AlB2-type tantalum diboride | r²SCAN+rVV10 | B_0: 321 GPa; vs lab value: bulk modulus 336.3 GPa (AlB2-type hexagonal, powder, equation of state from high-pressure X-ray diffraction)
LaGeBi2 in Pmma, (001) surface | optB86b-vdW | work function: 4.64 eV
trigonal B4AsP3 in P3m1, #156 | r²SCAN+rVV10 | heat of formation: -0.37 eV per atom
Cs2Ag2SnTe2S2 in C2/c | r²SCAN+rVV10 | crystallographic density D_x: 5.24 g/cm³ | energy relative to the most stable decomposition products: 42 meV atom⁻¹ | energy of cohesion: 3.21 eV per atom
tetragonal Fe3Ni4 in I4/mmm, #139 | r2SCAN meta-GGA | crystallographic density D_x: 8.53 g/cm³ | energy relative to the most stable decomposition products: 84 meV atom⁻¹ | energy of cohesion: 4.69 eV per atom | DOS at E_F: 0.75 per eV per atom
Pd4AgHg3 in P4/mmm, (201) surface | r2SCAN meta-GGA | hydrogen adsorption energy calculated with the r²SCAN functional: -0.40 eV | sulfur adsorption energy calculated with the r²SCAN functional: -0.78 eV | difference in adsorption energies (H minus S) at the r²SCAN level: 0.38 eV
Cu(NO3)2 in P21/c | r²SCAN+rVV10 | modulus of rigidity (G): 8 GPa | elastic modulus: 20 GPa
triclinic GdAg7ZnSn3Te4Se8 in P1, #1 | r2SCAN meta-GGA | crystallographic density D_x: 5.91 g/cm³ | energy relative to the most stable decomposition products: 72 meV atom⁻¹ | energy of cohesion: 3.12 eV per atom
monoclinic AgCdGaTe3 in Cm, #8 | HSE06 hybrid DFT | calculated electronic band gap: 0.75 eV
L21 Co2TaSi | r2SCAN meta-GGA | average volume per atom: 12.5 Å3/atom
orthorhombic Pb5Ga6O14 in Cmc21, #36 | r2SCAN meta-GGA | heat of formation: -1.70 eV per atom
BaRuO3 in P-6m2 | r2SCAN meta-GGA | average surface energy of the equilibrium crystal shape: 0.72 J/m² | percentage area of the main crystallographic form in the equilibrium habit: 71 % | degree of flatness of the equilibrium particle shape: 1 | elongation of the equilibrium morphology: 2.34 | equilibrium morphology sphericity: 0.85 | formation energy of a 5 nm nanoparticle: -1.926 eV per atom
Ag16Cd7PtSi8Se24S8 in Cm | HSEsol | calculated electronic band gap E_g with SOC included: 1.04 eV | crystallographic density D_x: 5.54 g/cm³ | energy relative to the most stable decomposition products: 52 meV atom⁻¹
CsTi3O6 in C2/m | r2SCAN meta-GGA | B_0: 76 GPa
monoclinic Tb4As2Se3 in Cm, #8 | r²SCAN+rVV10 (remark: 4f moments left out) | magnetic moment: 0.00 μB per atom
triclinic Ag32O16N16SeS7 in P1, #1 | r²SCANh | average volume per atom: 15.2 Å3/atom